Simulation summary

crystal, space group, system, method, remark, result, measured
rhombohedral ordered In0.25Ga0.5Al0.25Sb, "R3m, rhombohedral", -, MACE-MPA-0 (machine-learned potential), -, lowest optical phonon at the zone centre (negative if imaginary) 20.75 cm⁻¹, -
trigonal lutetium fluoride (LuF3), "P-3m1, trigonal", -, PBEsol, -, lowest optical phonon at the zone centre (negative if imaginary) 128.3 cm⁻¹; mean electronic relative permittivity 2.473; long-wavelength refractive index (mean over directions) 1.572; birefringence (extraordinary less ordinary index) -0.001, "LuF3 (Pnma): electronic permittivity 2.453 (along c, 295 K, polarized infrared reflectance), refractive index 1.525 (at 589 nm)"
rhombohedral ordered Mg0.5Cd0.5Al0.5Ga1.5O4, "R3m, rhombohedral", -, MACE-MPA-0 (machine-learned potential), -, lowest optical phonon at the zone centre (negative if imaginary) 122.3 cm⁻¹, -
rock salt hafnium carbide, "Fm-3m, cubic", shear strain of +3.38% between the [001] and [110] directions, vdW-DF2, -, lowest optical phonon at the zone centre (negative if imaginary) 369.4 cm⁻¹, -
orthorhombic AgInO4Sn, "Pmc21, orthorhombic", -, MACE-MPA-0 (machine-learned potential), -, lowest optical phonon at the zone centre (negative if imaginary) 50.20 cm⁻¹, -
rhombohedral ordered HgS0.5Se0.5, "R-3m, rhombohedral", -, rVV10, -, lowest optical phonon at the zone centre (negative if imaginary) -95.06 cm⁻¹, -
tetragonal HgNa2O2, "I4/mmm, tetragonal", shear strain of +2.4% between the [100] and [001] directions, LDA, doubtful, lowest optical phonon at the zone centre (negative if imaginary) 103.7 cm⁻¹, -
tetragonal O6RuSr2Ta, "P4/mmm, tetragonal", -, SevenNet-l3i5 (machine-learned potential), -, lowest optical phonon at the zone centre (negative if imaginary) 78.02 cm⁻¹, -
cubic Co3Nb, "Pm-3m, cubic", with the lattice vectors of NbRu3, MACE-MPA-0 (machine-learned potential), -, lowest optical phonon at the zone centre (negative if imaginary) 81.06 cm⁻¹, -
Pb3Ge2Sn, P3m1, -, PET-OMAD-S (machine-learned potential), -, lowest optical phonon at the zone centre (negative if imaginary) 16.34 cm⁻¹, -
hexagonal AsAuCa, "P63/mmc, hexagonal", "+2% (10-10) biaxial strain, out-of-plane dimension fixed", vdW-DF-cx, -, lowest optical phonon at the zone centre (negative if imaginary) -32.25 cm⁻¹, -
indium monotelluride (InTe), -, free-standing 2D crystal, PBEsol, -, lowest optical phonon at the zone centre (negative if imaginary) 31.05 cm⁻¹, -
graphite (carbon), "P63/mmc, hexagonal", +1% (0001) biaxial strain, rev-vdW-DF2, -, lowest optical phonon at the zone centre (negative if imaginary) 45.30 cm⁻¹, -
monoclinic AlIMgSe2, "P2/m, monoclinic", -, PET-MAD-S 1.6 (machine-learned potential), -, lowest optical phonon at the zone centre (negative if imaginary) 47.99 cm⁻¹, -
ZrN, P63/mmc, "+1.6% biaxial strain in the (0001) plane, other dimensions held", r²SCAN, -, lowest optical phonon at the zone centre (negative if imaginary) 163.3 cm⁻¹, -
Ge9Si, I-4m2, +2.25% shear strain between [100] and [001], PBEsol, -, lowest optical phonon at the zone centre (negative if imaginary) 60.90 cm⁻¹, -
ThOs2Si2, I4/mmm, -, r²SCAN, -, lowest optical phonon at the zone centre (negative if imaginary) 96.33 cm⁻¹, -
cubic AlFe2Ta, "Fm-3m, cubic", with the lattice vectors of CrFe2Al, PET-OMat-S (machine-learned potential), -, lowest optical phonon at the zone centre (negative if imaginary) 265.9 cm⁻¹, -
tetragonal barium titanate, "P4mm, tetragonal", +3% (100) biaxial strain, rigid-ion Morse (force field), doubtful, lowest optical phonon at the zone centre (negative if imaginary) 181.9 cm⁻¹, -
LaNaO2, R-3m, on the lattice of LaCuO2, PBE, -, lowest optical phonon at the zone centre (negative if imaginary) -152.9 cm⁻¹; mean electronic relative permittivity 4.085; long-wavelength refractive index (mean over directions) 2.021, -
β-lithium aluminide, -, "+2% (111) biaxial strain, out-of-plane dimension fixed", PBE, -, lowest optical phonon at the zone centre (negative if imaginary) 252.5 cm⁻¹, -
rhombohedral BInN2, "R3m, rhombohedral", -, PBE, -, lowest optical phonon at the zone centre (negative if imaginary) 105.0 cm⁻¹, -
tetragonal AlHfZn2, "P4/mmm, tetragonal", -, PET-OMat-S (machine-learned potential), -, lowest optical phonon at the zone centre (negative if imaginary) 117.7 cm⁻¹, -
marcasite-type RuSb2, Pnnm, +1.5% biaxial strain in the (100) plane, PBE, -, lowest optical phonon at the zone centre (negative if imaginary) 86.25 cm⁻¹, -
Fe4CoPd, Pm, -, EAM (force field), doubtful: it relaxed to a cell whose proportions differ from the given one's by over 8%, lowest optical phonon at the zone centre (negative if imaginary) 86.74 cm⁻¹, -
monoclinic ordered Sc0.25Al0.25Ga0.5N, "Pm, monoclinic", -, PET-OMat-S (machine-learned potential), -, lowest optical phonon at the zone centre (negative if imaginary) 129.6 cm⁻¹, -
tetragonal B2Te5, "I4/m, tetragonal", -, PBE, -, lowest optical phonon at the zone centre (negative if imaginary) 77.76 cm⁻¹, -
δ1-molybdenum mononitride, -, -, vdW-DF-cx, -, lowest optical phonon at the zone centre (negative if imaginary) 507.6 cm⁻¹, -
GaAlAsSb, P3m1, +1% biaxial strain in the (0001) plane, PBEsol, -, lowest optical phonon at the zone centre (negative if imaginary) 48.09 cm⁻¹, -
gallium selenide (GaSe), -, "free-standing 2D crystal, +1.6% uniaxial strain along the shortest lattice vector", PBEsol, -, lowest optical phonon at the zone centre (negative if imaginary) 53.08 cm⁻¹, -
cubic ordered Ba0.5Ca0.5TiO3, "Fm-3m, cubic", "+3% (110) biaxial strain, out-of-plane dimension fixed", PET-OMAD-S (machine-learned potential), -, lowest optical phonon at the zone centre (negative if imaginary) -250.6 cm⁻¹, -
half-Heusler lithium zinc phosphide, -, -1% (001) biaxial strain, PBE, -, lowest optical phonon at the zone centre (negative if imaginary) 228.8 cm⁻¹; mean electronic relative permittivity 9.909; long-wavelength refractive index (mean over directions) 3.148, -